Simulation summary

When Sr2Pd4Ge3Bi (#115) is calculated with DFT-r2SCAN, the real permittivity ε′ at 633 nm is -10 and the imaginary part of the dielectric function at 633 nm is 12.
When CaPt2Ga5 (#71) is calculated with DFT-r2SCAN, the n(Pt 5d) per atom summed over filled states is 9.0, the band center ε_5d − EF of occupied Pt states is -4.07 eV, the n(Ga 4s) per atom summed over filled states is 1.1, the band center ε_4s − EF of occupied Ga states is -6.70 eV, the n(Ga 4p) per atom summed over filled states is 2.2 and the band center ε_4p − EF of occupied Ga states is -3.95 eV.
We ran r2SCAN+rVV10 on In4Sb3P (#25) and found that its average In Bader charge is 0.64 e, its average Sb Bader charge is -0.54 e and its average P Bader charge is -0.92 e.
When Hf3ZrRu2 (#123) is calculated with DFT-r2SCAN, the average Hf Bader charge is 1.06 e, the average Zr Bader charge is 0.27 e and the average Ru Bader charge is -1.68 e.
We ran DFT-r2SCAN on Sr2Au3Sn4Bi (#115) and found that its n(Au 5d) per atom summed over filled states is 9.7, its band center ε_5d − EF of occupied Au states is -5.03 eV, its n(Sn 5s) per atom summed over filled states is 1.6, its band center ε_5s − EF of occupied Sn states is -7.44 eV, its n(Sn 5p) per atom summed over filled states is 3.1 and its band center ε_5p − EF of occupied Sn states is -3.13 eV.
We ran DFT-r2SCAN on Mn5Rh6Sn (Immm) and found that its NN Mn–Rh separation is 2.62 Å and its NN Rh–Sn separation is 2.68 Å.
When C15H13HgNOS2 (#9) is calculated with r2SCAN+rVV10, the mean atomic volume is 10.9 Å^3/atom.
When Al2(Se2O5)(SeO3)2 (#7) is calculated with DFT-r2SCAN, the n(Al 3p) per atom summed over filled states is 0.7, the occupied Al 3p band center relative to the valence band maximum is -4.80 eV, the n(Se 4p) per atom summed over filled states is 2.1, the occupied Se 4p band center relative to the valence band maximum is -4.94 eV, the n(O 2p) per atom summed over filled states is 4.9 and the occupied O 2p band center relative to the valence band maximum is -2.88 eV.
When ThPaSbN2 (I4mm) is calculated with r2SCAN with spin–orbit coupling, the valence-band spin splitting is 38 meV, the α (VB spin splitting) is 0.82 eV Å, the SOC-induced conduction-band spin splitting is 91 meV and the conduction-band spin-splitting coefficient α is 1.3 eV Å.
When V4Al5 (#12) is calculated with DFT-r2SCAN, the resistivity–mean free path product along the worst axis is 82.3 ×10⁻¹⁶ Ω m².
We ran r2SCAN+rVV10 shifted to the HSE06 gap on C16H18OS (#2) and found that its static index of refraction (electronic only) is 1.76, its electronic contribution to the dielectric constant is 3.10, its index of refraction at 589 nm is 1.79, its birefringence Δn at long wavelengths is 0.150, its birefringence at 589 nm is 0.168 and its Abbe value is 31.
When SrZn2P2 (I4/mmm) is calculated with DFT-HSE06, the calculated min. direct gap is 1.36 eV and the calculated energy gap including spin-orbit interaction is 0.93 eV. Experimentally, SrZn2P2 (P-3m1) has a smallest direct gap of 1.89 eV (powder, diffuse reflectance) and a band gap of 1.7 eV (powder, diffuse reflectance).